1. ordered Mg0.8Zn0.2Se in R3m, rhombohedral, (11-20) surface plane: r2SCAN+rVV10 VBM depth below vacuum 6.20 eV
2. AlB2-type MnB2 in P6/mmm, hexagonal: DFT (r2SCAN) mass density 5.37 g/cm³, decomposition energy (negative if stable) -1 meV atom⁻¹, cohesive energy 5.52 eV atom⁻¹, N(EF) 0.08 per eV per atom [observed: density 5.3 g/cm³]
3. BAs3N in P1, triclinic: DFT (r2SCAN) volume 22.5 Å³ per atom
4. Ni2RuPt in P4/mmm: DFT (r2SCAN) net magnetic moment μ 1.09 μ_B/atom
5. Be5TiN4 in R3m, rhombohedral: DFT (r2SCAN) mass density 3.43 g/cm³, decomposition energy (negative if stable) 93 meV atom⁻¹, cohesive energy 5.50 eV atom⁻¹
6. ordered Sn0.2Ge0.4Si0.4 in C2, monoclinic: r2SCAN+rVV10 shear modulus 52 GPa, E 127 GPa
7. Nd4As3Se in I4/mmm, tetragonal: r2SCAN+rVV10 (remark: 4f moments left out) net magnetic moment μ 0.00 μ_B/atom
8. Gd2IrO6 in P212121, orthorhombic: DFT (r2SCAN) mass density 8.30 g/cm³, decomposition energy (negative if stable) -26 meV atom⁻¹, cohesive energy 6.03 eV atom⁻¹
9. Ti4C2S3 in P63/mmc, hexagonal: DFT (r2SCAN) net magnetic moment μ 0.00 μ_B/atom
10. CsBa6HfRu4O18 in P-3m1: r2SCAN+rVV10 volume 15.9 Å³ per atom
11. CsAgZrTe2S in P21/m, monoclinic: DFT (r2SCAN) electronic contribution to the dielectric constant from r2SCAN 8.32
12. FeGeSi30 in P1, triclinic, (010) surface plane, no spin: DFT (r2SCAN) surface energy γ 1.40 J m-2
13. Ba9Pd6N2 in R-3, rhombohedral: DFT (r2SCAN) volume 30.6 Å³ per atom
14. Na5Al32Ge4 in P-4m2, tetragonal: r2SCAN+rVV10 area-averaged γ of the equilibrium crystal shape (ECS) 0.56 J m-2, area fraction of the dominant facet family in the Wulff shape 62 %, equilibrium morphology flatness 3.13, elongation of the crystal's equilibrium form 1, ECS sphericity 0.73, 5 nm particle formation energy 0.063 eV atom⁻¹
15. CuAlSi2P4 in I-4, tetragonal: r2SCAN+rVV10 volume 18.4 Å³ per atom
16. Ti3Ag2B4 in P-3m1, trigonal: DFT (r2SCAN) calculated bandgap 0.00 eV
17. TaIr4Ge in Cmmm, orthorhombic: DFT (r2SCAN) mass density 17.94 g/cm³, cohesive energy 7.20 eV atom⁻¹, N(EF) 0.321 per eV per atom
18. Ca2PaN3 in C2/c: DFT (r2SCAN) B0 134 GPa
19. MoTeO6 in P21/c, monoclinic: r2SCAN+U net magnetic moment μ 0.00 μ_B/atom
20. Rb6W2O9 in I4/m, tetragonal: DFT (r2SCAN) net magnetic moment μ 0.00 μ_B/atom
21. sillenite Bi12TiO20: DFT (r2SCAN) mass density 8.96 g/cm³, decomposition energy (negative if stable) -8 meV atom⁻¹, cohesive energy 4.18 eV atom⁻¹ [observed: density 9.1 g/cm³ (sillenite, single crystal, pycnometry)]
22. KAl(CN2)2 in I-42d, tetragonal: r2SCAN+rVV10 B0 23 GPa
23. Ca6Ni2Zn3As6 in P-62m, hexagonal: r2SCAN+rVV10 volume 21.3 Å³ per atom
24. alpha-Gd2S3: hybrid DFT (HSE06) calculated smallest direct gap 1.35 eV
25. L12 ZrRh3, (221) surface plane: DFT (r2SCAN) work function Φ 4.22 eV
26. TiO in R-3, rhombohedral: DFT (r2SCAN) largest atom-resolved magnetic moment 0.19 μB, magnetization 0.18 T, magnitude of the spin polarization at the Fermi level 99 %, energy gain of the FM state over the most stable alternative spin configuration 5.5 meV per magnetic atom
27. fluorite-type CoSi2: DFT (r2SCAN) ΔHf -0.40 eV atom⁻¹ [observed: formation enthalpy -23.6 kcal/mol (CaF2 type, 298 K)]
28. LaLuVO5 in Pnma, orthorhombic: hybrid DFT (HSE06) volume 13.9 Å³ per atom
29. Li3OF in Pm-3m, cubic: DFT (r2SCAN) mass density 2.16 g/cm³, decomposition energy (negative if stable) 415 meV atom⁻¹, cohesive energy 3.73 eV atom⁻¹
30. zincblende BP in F-43m, cubic: evGW0 from r2SCAN minimum direct band gap (evGW0) 4.61 eV [observed: BP (F-43m): smallest direct gap 4.25 eV (film, photo- and electroreflectance)]
31. Cr4GaB4 in Pmmm, orthorhombic: DFT (r2SCAN) mass density 6.42 g/cm³, decomposition energy (negative if stable) 61 meV atom⁻¹, cohesive energy 4.93 eV atom⁻¹, N(EF) 0.53 per eV per atom
32. rutile MnO2, (110) surface plane, on: cation: r2SCAN+U (remark: with the H2O split) cation-site H2O adsorption energy -1.40 eV, relative energy of adsorption ΔEad(H2O) − ΔEad(NH3) at a surface metal or metalloid ion 0.32 eV